Si$_{4}$GeSn$_{3}$ in P2, no. 3, -3% biaxial strain in the (001) plane by r2SCAN -> volume 24.6 Å^3/atom
Sn$_{3}$C in Pmn2$_{1}$, no. 31 by PBE -> volume 25.9 Å^3/atom
La2ScAlO6 in R-3, +0.5% uniaxial strain along [1-100] by PBEsol -> volume 11.9 Å^3/atom
ordered CdSe0.25S0.25Te0.5 in #6 by Stillinger-Weber (force field) -> volume 29.9 Å^3/atom
SnAgLi$_{2}$ in Fm-3m, no. 225 by PBE -> volume 17.5 Å^3/atom; vs lab value: volume 17.68 Å³/atom (diffraction)
FeSr$_{2}$O$_{3}$Cl in P4/nmm, no. 129, +3% uniaxial strain along [110] by PET-OMat-S (machine-learned potential) -> volume 16.7 Å^3/atom; vs lab value: unstrained FeSr2O3Cl (P4/nmm): volume 15.72 Å³/atom (diffraction)
Ge$_{2}$Sn in P3m1, no. 156 by PBE -> volume 28.0 Å^3/atom
La3Al3N2O6 in Cm by PET-OMat-S (machine-learned potential) -> volume 15.3 Å^3/atom
SrCu2O3 in Cmmm, at 3 GPa by PET-OMat-S (machine-learned potential) -> volume 13.2 Å^3/atom
MoTa in Cmmm, no. 65, -0.8% biaxial strain in the (001) plane by PBE -> volume 16.8 Å^3/atom
lithium nitridoferrate(III) (Li$_{3}$FeN$_{2}$) in Ibam, no. 72, at 4 GPa by PBEsol -> volume 8.3 Å^3/atom
calcium zirconium trioxide (CaZrO$_{3}$) in P4mm, no. 99 by PBEsol -> volume 14.0 Å^3/atom; vs lab value: CaZrO3 (Pm-3m): volume 12.99 Å³/atom (diffraction)
tin monocarbide (SnC) in P6$_{3}$mc, no. 186 by PBE -> volume 16.7 Å^3/atom
SnSiGe$_{2}$ in P3m1, no. 156, P3m1 order with 33% unlike pairs by GFN1-xTB (tight binding) -> volume 25.5 Å^3/atom
Cu$_{4}$CoO$_{5}$ in P3m1, no. 156 by PBEsol -> volume 11.0 Å^3/atom
TiHfSr$_{2}$O$_{6}$ in I4/m, no. 87 by PW91 -> volume 13.1 Å^3/atom
NbTiO$_{4}$ in I-4m2, no. 119 by PBE -> volume 12.6 Å^3/atom
L21 AlFe$_{2}$Mn, +1.6% uniaxial strain along [110] by CHGNet 0.3.0 (machine-learned potential) (remark: not the ground state) -> volume 11.4 Å^3/atom
Pt$_{3}$ZrSe$_{5}$Te$_{3}$ in P3m1, no. 156 by PBE+D3(BJ) -> volume 22.8 Å^3/atom
NiPtRu$_{2}$ in Pmmm, no. 47 by PBEsol -> volume 13.1 Å^3/atom
hafnium(IV) silicate (HfSiO$_{4}$) in P2, no. 3, -0.75% uniaxial strain along [010] by r2SCAN -> volume 18.4 Å^3/atom; vs lab value: unstrained HfSiO4 (I41/amd): volume 10.73 Å³/atom (diffraction)
Ge$_{2}$SeTe in P4/mmm, no. 123 by AM05 -> volume 23.8 Å^3/atom
M-yttrium orthotantalate in C2/c, no. 15 by PBE -> volume 12.6 Å^3/atom; vs lab value: YTaO4 (P2/c): volume 12.22 Å³/atom (diffraction)
Al$_{2}$PAs in R3m, no. 160 by PBE -> volume 22.2 Å^3/atom